VIrRhCo (P2/m) by PBEsol -> cell volume per atom 12.5 Å^3/atom
YRhPdZn(110) surface (F$\bar{4}$3m), 9.1 Å thin film by r2SCAN (remark: doubtful) -> near-Fermi-level density of states (DOS, window half-width ≈ 0.2 eV) 0.454 states/eV per atom
silver aluminum selenide (P$\bar{4}$m2) by HSE06 -> computed widest band gap in the vicinity of the Fermi level 1.803 eV, computed energy of the lowest unoccupied state relative to the highest occupied state 1.803 eV [expt.: AgAlSe2 (I-42d): band gap = 2.5 eV]
Ti$_3$SnO$_8$ (P2), P atom occupying an O lattice site (P$_{O}$) (site 2 of 4), site fraction 1/16 by HSE06 -> substitution energy E$_{sub}$ 7.17 eV
ScMn$_3$S$_4$ (Pm$\bar{3}$m) by PBEsol (remark: not the ground state) -> total magnetic moment per atom 1.60 Bohr magnetons per atom
iron tetraphosphide(001) surface (C222$_1$), 10.9 Å thin film by LDA -> WF 5.51 eV
BaSn$_2$Te$_3$(100) surface (C2/c), 14.0 Å thin film by HSE06 -> electron affinity (EA) 4.28 eV
ScPtNiSn(110) surface (F$\bar{4}$3m), 9.0 Å thin film by PET-OMat-S (machine-learned potential) -> surface energy σ 0.97 J m-2